First-principles data

* Sc3AlN4 (P-6m2): DFT-PBE mass per unit volume 3.540 g/cm³, mean nearest-neighbor separation 2.108 Å, cell length a 3.658 Å, c-axis length 8.820 Å, average of the 4 shortest interatomic distances from the Sc site 2.131 Å
* In2S3 (R-3m, rhombohedral): PBE+D3(BJ) mass per unit volume 4.898 g/cm³, mean nearest-neighbor separation 2.583 Å, cell length a 3.810 Å, c-axis length 26.36 Å, average of the 6 shortest interatomic distances from the In site 2.675 Å; vs measured: In2S3 (β, I41/amd): density = 4.61 g/cm³
* CoSc2SnO6 (P-6m2): DFT-PBEsol mass per unit volume 5.089 g/cm³, mean nearest-neighbor separation 2.013 Å, cell length a 3.427 Å, c-axis length 11.66 Å, average of the 5 shortest interatomic distances from the Co site 1.988 Å
* Hf3CN2 (C2/m, monoclinic), C2/m ordering, 39% unlike pairs: DFT-r2SCAN mass per unit volume 13.48 g/cm³, mean nearest-neighbor separation 2.244 Å, cell length a 10.68 Å, lattice parameter b 3.223 Å, c-axis length 9.115 Å, conventional-cell β 115.3 deg
* Mo4GaSe8 (F-43m), -2.4% biaxial strain in the (110) plane: DFT-PBEsol mass per unit volume 7.137 g/cm³, mean nearest-neighbor separation 2.425 Å, smallest first-neighbour distance of molybdenum 2.444 Å, distance from Mo to its farthest first-shell neighbor 2.962 Å, εzz (z normal to the (110) plane) 2.335 %
* InGa2AlS6 (Cm): DFT-PBE mass per unit volume 3.547 g/cm³, mean nearest-neighbor separation 2.326 Å, cell length a 17.63 Å, lattice parameter b 3.656 Å, c-axis length 7.024 Å, conventional-cell β 101.7 deg
* fluorite-type Al2Cu, (001) in-plane biaxial strain of -2%: DFT-r2SCAN mass per unit volume 4.245 g/cm³, mean nearest-neighbor separation 2.463 Å, smallest first-neighbour distance of aluminum 2.463 Å, distance from Al to its farthest first-shell neighbor 2.463 Å, εzz (z normal to the (001) plane) 1.690 %; vs measured: unstrained Al2Cu (I4/mcm): density = 4.35 g/cm³
* WHfCN (P4/mmm, tetragonal): DFT-PBEsol mass per unit volume 14.78 g/cm³, mean nearest-neighbor separation 2.178 Å, cell length a 3.165 Å, c-axis length 4.356 Å, average of the 6 shortest interatomic distances from the W site 2.218 Å
* PbHgSSe (R3m): DFT-PBEsol mass per unit volume 8.924 g/cm³, mean nearest-neighbor separation 2.836 Å, cell length a 4.116 Å, c-axis length 19.74 Å, average of the 3 shortest interatomic distances from the Hg site 2.782 Å
* Ba2ZrTiO6 (Fm-3m, cubic), input structure in space group R3m: DFT-PBEsol mass per unit volume 6.217 g/cm³, mean nearest-neighbor separation 2.175 Å, cell length a 8.166 Å, minimum pair distance r_min around Ti sites 1.982 Å
* V2O3 (Ia-3, cubic): DFT-PBEsol mass per unit volume 4.961 g/cm³, mean nearest-neighbor separation 1.952 Å, cell length a 9.293 Å, average of the 6 shortest interatomic distances from the V site 2.005 Å; vs measured: a = 9.396 Å (298 K, powder X-ray diffraction); V2O3 (R-3c): density = 4.87 g/cm³ (293 K)
* InAl5As6 (Pmm2, orthorhombic): DFT-PBEsol mass per unit volume 4.081 g/cm³, mean nearest-neighbor separation 2.470 Å, cell length a 4.063 Å, lattice parameter b 12.21 Å, c-axis length 5.737 Å, average of the 4 shortest interatomic distances from the In site 2.608 Å
* V4TiCN4 (P3m1, trigonal): DFT-PBE mass per unit volume 5.905 g/cm³, mean nearest-neighbor separation 2.070 Å, cell length a 2.789 Å, c-axis length 13.34 Å, average of the 6 shortest interatomic distances from the V site 2.075 Å
* B1 LiH: DFT-r2SCAN mass per unit volume 0.832 g/cm³, mean nearest-neighbor separation 1.994 Å, cell length a 3.988 Å, average of the 6 shortest interatomic distances from the H site 1.994 Å; vs measured: density = 0.78 g/cm³ (288 to 293 K), a = 4.08 Å (NaCl type, 298 K)
* Al6P3AsSb2 (Pm, monoclinic): DFT-PBEsol mass per unit volume 3.369 g/cm³, mean nearest-neighbor separation 2.429 Å, cell length a 7.021 Å, lattice parameter b 4.055 Å, c-axis length 9.922 Å, conventional-cell β 90.12 deg
* CuAlAsCl (R3m, rhombohedral): PBE+D3(BJ) mass per unit volume 4.827 g/cm³, mean nearest-neighbor separation 2.477 Å, cell length a 3.058 Å, c-axis length 25.61 Å, average of the 3 shortest interatomic distances from the Cl site 2.430 Å
* In2AsSb (P-4m2, tetragonal): DFT-PBEsol mass per unit volume 5.643 g/cm³, mean nearest-neighbor separation 2.702 Å, cell length a 4.461 Å, c-axis length 6.305 Å, average of the 4 shortest interatomic distances from the In site 2.732 Å
* Ba3HfSn2O9 (P4/mmm, tetragonal): DFT-r2SCAN mass per unit volume 7.543 g/cm³, mean nearest-neighbor separation 2.238 Å, cell length a 4.154 Å, c-axis length 12.40 Å, average of the 6 shortest interatomic distances from the Sn site 2.070 Å
* In2AlP2As (P3m1, trigonal): DFT-r2SCAN mass per unit volume 4.405 g/cm³, mean nearest-neighbor separation 2.477 Å, cell length a 4.114 Å, c-axis length 10.12 Å, average of the 4 shortest interatomic distances from the Al site 2.442 Å
* In2SeS (Pm), Pm order with 61% unlike pairs: PBE+D3(BJ) mass per unit volume 5.083 g/cm³, mean nearest-neighbor separation 2.569 Å, cell length a 6.847 Å, lattice parameter b 3.957 Å, c-axis length 16.58 Å, conventional-cell β 97.85 deg
* Pb2BiPO6 (P4/mmm, tetragonal): DFT-PBEsol mass per unit volume 8.890 g/cm³, mean nearest-neighbor separation 2.079 Å, cell length a 4.231 Å, c-axis length 7.828 Å, average of the 2 shortest interatomic distances from the P site 1.581 Å
* In (Pm-3m): DFT-PBEsol mass per unit volume 6.973 g/cm³, mean nearest-neighbor separation 3.013 Å, cell length a 3.013 Å, average of the 6 shortest interatomic distances from the In site 3.013 Å; vs measured: In (I4/mmm): density = 7.25 g/cm³ (288 to 293 K)
* CdZnTe2 (I4/mcm, tetragonal): DFT-PBEsol mass per unit volume 7.275 g/cm³, mean nearest-neighbor separation 2.936 Å, cell length a 7.361 Å, c-axis length 7.296 Å, average of the 4 shortest interatomic distances from the Cd site 2.847 Å
* Ga6NP2As3 (P3m1): DFT-PBEsol mass per unit volume 5.009 g/cm³, mean nearest-neighbor separation 2.289 Å, cell length a 3.821 Å, c-axis length 18.85 Å, average distance from the Ga site to its first coordination shell 2.341 Å